GGA-PBEsol gives MgPb₂ZnTe₄ (space group Pmm2) (remark: doubtful) a hole eff. mass (directional harmonic avg.) of 0.392 m_0. PBEsol+SOC gives Mn5B6 (space group Cmmm) (spins ferromagnetic) a calculated band gap E_g of 0.00 eV. GGA-PBEsol gives Mn₃PtPdNi₇ (space group Pmmm) an atomic volume of 11.7 Å³ per atom. LDA gives HfAuCuIn (space group F4̄3m) an atomic volume of 16.8 Å³ per atom. RPA@r2SCAN predicts that TaAl2 (space group P6422) has a formation energy of -0.08 eV atom⁻¹. rSCAN predicts that Zr5Te4 (space group I4/m) (+0.8% biaxial strain in the (001) plane) has a density of states N(E) averaged over approximately E_F ± 0.2 eV of 0.613 states/eV per atom. r²SCAN gives Pb₂ZnS₃ (space group Immm) a hole eff. mass (directional harmonic avg.) of 0.295 m_0. PET-OMat-S (machine-learned potential) predicts that Nb4W2Mo3 (space group P-3m1) has a bulk modulus B of 224 GPa. HSE predicts that Cd₃Hg₃Se₅Te (space group C2/m) (with the lattice vectors of Zn₃Hg₃Se₅Te) has a density of states N(E) averaged over approximately E_F ± 0.4 eV of 0.225 states/eV per atom. GGA-PBEsol predicts that Pb₄Sn₃Te₇ (space group R3m) (biaxially strained by -2.4% in the (0001) plane) has a total energy per atom referenced to zero strain of 7.579 meV per atom and a mean in-plane normal stress in the tension-positive convention of -1.476 GPa. GGA-PBEsol gives BeK₂F₄ (space group I4̄2m) an atomic volume of 18.0 Å³ per atom. When BeK2F4 (Pnma) is measured, the volume is 14.41 Å³/atom (diffraction). HSE predicts that BaCaAg₂As₂ (space group P3̄m1) (+1.5% [112̄0] uniaxial strain, lateral dimensions fixed) has a calculated band gap E_g of 0.44 eV. GGA-PBEsol predicts that Zr₂Ti₄GeAs₂ (space group Amm2) (biaxially strained by +3% in the (001) plane) has a calculated band gap E_g of 0.00 eV. GGA-PBEsol gives cotunnite HfO₂ (space group Pnma) (+2% strain applied along the [010] axis) a strong-absorption onset (α = 10 μm⁻¹) of 5.078 eV, a R(589 nm) of 18.05 %, an index of refraction at 589 nm of 2.477, an Im(ñ) at 589 nm of 0.000, an index of refraction at 193 nm of 3.220 and an Im(ñ) at 193 nm of 1.069. Experimentally, unstrained HfO2 (phase not stated) has a refractive index of 2.08 (at 600 nm, 298 K). HSE predicts that U₂NiZnSn₂ (space group P6̄m2) (biaxially strained by +1% in the (0001) plane) (remark: doubtful: the result may have an error that comes from the set-up or the analysis) has a maximum local spin moment of 2.358 μB. HSE06+D3 gives C₄H₁₂Si (space group Pnma) (at 4 GPa) an atomic volume of 7.3 Å³ per atom. r²SCAN gives anti-La2O3-type Mg₃N₂ (biaxially strained by -3% in the (112̄0) plane) an atomic volume of 11.0 Å³ per atom. LDA predicts that FeCo₃Ni₃ (space group I4mm) has a density of states N(E) averaged over approximately E_F ± 0.2 eV of 0.995 states/eV per atom, a spin polarization P close to the Fermi level of -45.80 % and a maximum local spin moment of 2.304 μB. LDA (VWN) predicts that alpha′-Ag3In (space group Pm-3m) (-1.2% uniaxial strain along [110]) has a density of states N(E) averaged over approximately E_F ± 0.2 eV of 0.298 states/eV per atom and an avg. Fermi velocity v_F of 12.19 10⁵ m/s. MACE-MPA-0 (machine-learned potential) gives GdCdAsO (space group P4/nmm) an atomic volume of 19.4 Å³ per atom. TASK gives LiTiPtGa (space group F4̄3m) a strong-absorption onset (α = 10 μm⁻¹) of 1.948 eV, a R(589 nm) of 57.63 %, an index of refraction at 589 nm of 6.841, an Im(ñ) at 589 nm of 1.761, an index of refraction at 193 nm of 2.127 and an Im(ñ) at 193 nm of 2.546. GGA-PBEsol gives YSO (space group P1) an electron effective mass of 0.91 m_0. r²SCAN predicts that Fe2MnPt (space group Fm-3m) has a formation energy of -0.12 eV atom⁻¹. optPBE-vdW gives Ta₂ReTe₃S₃ (space group Cm) a formation energy of -0.59 eV atom⁻¹. r2SCAN+D3(BJ) predicts that PoAsBr (space group P3m1) has a bulk modulus B of 38 GPa. evGW0@r2SCAN predicts that Si₂PN₃ (space group P2₁) has a calculated band gap E_g of 3.10 eV. r2SCAN+rVV10 predicts that KLiSn₄Cl₁₀ (space group I422) has a calculated band gap E_g of 3.24 eV. HSEsol gives TiCrB₄ (space group P6/mmm) (with the lattice vectors of MnCrB₄) a density of states N(E) averaged over approximately E_F ± 0.4 eV of 0.248 states/eV per atom. RS-DDH predicts that wurtzite InP (space group P63mc) has a calculated minimum direct band gap of 1.216 eV. Experimentally, InP (P63mc) has a band gap of 1.42 eV (nanostructure, 300 K, photoluminescence). HSE06+D3 gives C4H6N6Se3 (space group C2/c) a density ρ of 2.540 g cm⁻³, a mean nearest-neighbour distance of 1.239 Å, a unit-cell edge length a of 13.63 Å, a b-axis length of 8.263 Å, a length of lattice vector c of 8.718 Å and an interaxial angle β in the conventional cell of 92.42 °. PET-OMat-S (machine-learned potential) predicts that TiCr₆Ge₆ (space group P6/mmm) has a softest optical mode frequency at q = 0 (negative if unstable) of 92.33 1/cm. PET-OMAD-S (machine-learned potential) predicts that SnSi6CGe6 (space group Cm) has an atomic volume of 19.9 Å³ per atom.